DFT results

We ran optPBE-vdW on Ge3Bi2Te6 (space group R3m) and found that its density of electronic states g(E) within roughly 0.4 eV on either side of the Fermi level is 0.250 states/eV per atom.
We ran HSE06 on Li2MgGe (space group F-43m) (on the lattice of Li2MgSi) and found that its computed E_gap is 0.40 eV.
We ran rVV10 on C2H5SbO2 (space group P1) (at 4 gigapascals) and found that its volume is 10.0 Å³ per atom.
We ran PBEsol on Zn7S3Te4 (space group R3m) (remark: doubtful: the gap is so narrow that the bands may be inverted) and found that its electron band mass is 0.10 mₑ.
We ran PBEsol on Hf2CAs (space group P63/mmc) and found that its bulk modulus B is 181 GPa.
We ran rVV10 on helium (space group Fm-3m) (at 4 gigapascals) and found that its computed E_gap is 18.19 eV.
We ran optB88-vdW on HfCuF6 (space group R-3) and found that its density of electronic states g(E) within roughly 0.4 eV on either side of the Fermi level is 0.329 states/eV per atom, its degree of spin polarisation around EF is -99.21 % and its maximum local spin moment is 0.755 Bohr magnetons.
We ran r²SCAN on 2H-CuYO2 (space group P63/mmc) ((10-10) in-plane biaxial strain of +2.4%) and found that its volume is 15.8 Å³ per atom.
When AlZn4Zr5 (space group P4/mmm) is calculated with PET-MAD-S 1.6 (machine-learned potential), the bulk modulus B is 106 GPa.
We ran HISS on N-niobium(V) oxide ((001) in-plane biaxial strain of +1%) and found that its volume is 14.0 Å³ per atom. In experiments on unstrained Nb2O5 (C2/c), the volume is 11.91 Å³/atom (diffraction).
When Sn2CdSe3 (space group Immm) is calculated with PET-OMat-S (machine-learned potential), the volume is 26.5 Å³ per atom.
We ran LDA on orthorhombic CuSrO2 (ε_[010] = +2%, uniaxial) and found that its magnetization M is 0.00 Bohr magnetons per atom.
We ran PBEsol on Al2Se3 (space group Pna21) and found that its median optical transition energy is 4.734 eV.
We ran r2SCAN+D3(BJ) on C2H2N6O4 (space group P21/c) (at 6 gigapascals) and found that its length of lattice vector a is 8.219 angstrom, its unit cell dimension b is 7.394 angstrom, its c is 9.189 angstrom, its density ρ is 2.315 g/cc, its mean NN distance is 1.218 angstrom and its min. C–1NN distance is 1.082 angstrom. As measured, C2H2N6O4 (P21/c) has a = 9.213, b = 7.761, c = 10.18 Å (single crystal, 293 K, single-crystal X-ray diffraction, on the paper's own axes).
When Nb2Se3 (space group P21/m) ([001], [010] shear strain component = +3%) is calculated with HISS, the density of electronic states g(E) within roughly 0.2 eV on either side of the Fermi level is 0.242 states/eV per atom, the ΔE vs. the undeformed cell is 3.151 meV per atom and the shear stress is 1.620 GPa.
We ran MACE-MPA-0 (machine-learned potential) on Mg2HgCdSe4 (space group P3m1) and found that its E_form is -0.84 eV atom⁻¹.
We ran LDA on Co8Ir (space group I4/mmm) and found that its magnetization M is 1.31 Bohr magnetons per atom.
When GdBa2SbO6 (space group Fm-3m) is calculated with r²SCAN (remark: doubtful), the harmonic average of the effective mass of holes over crystal directions is 1.658 mₑ.
We ran LDA on GeSeS (space group P4/mbm) (remark: doubtful: it includes the strain energy of another functional's geometry) and found that its E_form is -0.09 eV atom⁻¹.
When Lu2YLa3O9 (space group P3m1) is calculated with PBEsol (remark: doubtful), the harmonic average of the effective mass of holes over crystal directions is 3.395 mₑ.
We ran GLLB-SC on orthorhombic lead(II) chloride ([010], [100] shear strain component = +0.75%) and found that its electron band mass is 0.96 mₑ.
We ran HSE06 on zirconium monotelluride (space group P63mc) and found that its computed lowest direct bandgap is 0.401 eV.
When YNb2Ru3 (space group P4/mmm) is calculated with PBEsol+DMFT, the computed E_gap is 0.00 eV.
When C8H10N2O6 (space group P1) (ε_[100] = +2.4%, uniaxial) is calculated with rVV10, the volume is 9.1 Å³ per atom. In experiments on unstrained C8H10N2O6 (P1), the volume is 9.63 Å³/atom (293 K, diffraction).